Q: What does PBEsol give for Ni3FeS4 (P-43m) ((001) in-plane biaxial strain of +1%)?
A: The atomic volume is 16.2 Å3/atom.

Q: What does r2SCAN give for Zr3Hf5N8 (P2/m) ((001) in-plane biaxial strain of -0.75%)?
A: The atomic volume is 11.6 Å3/atom.

Q: What does PET-OMAD-S (machine-learned potential) give for Ni4Ti2ZrHfSi4 (Cm) (remark: doubtful: it relaxed to a cell whose proportions differ from the given one's by over 8%)?
A: The atomic volume is 14.2 Å3/atom.

In experiments on WO2 (P21/c), the volume is 11.09 Å³/atom (diffraction).
Task: estimate the PET-MAD-S 1.6 (machine-learned potential) result for WO2 (Fm-3m).
Answer: atomic volume 9.6 Å3/atom

Task: estimate the HSE06 result for Ba3GaO4F (I4/mcm).
Answer: atomic volume 17.0 Å3/atom

Q: What does PET-OMat-S (machine-learned potential) give for PrRhNiSnSb (P4/nmm)?
A: The atomic volume is 20.6 Å3/atom.

Q: What does PBEsol give for SnNi2Sr2Si3 (Cm) (-1.5% [100] uniaxial strain)?
A: The atomic volume is 19.1 Å3/atom.

Task: estimate the SevenNet-l3i5 (machine-learned potential) result for Rh3Pt4 (Immm) (at 2 GPa).
Answer: atomic volume 15.0 Å3/atom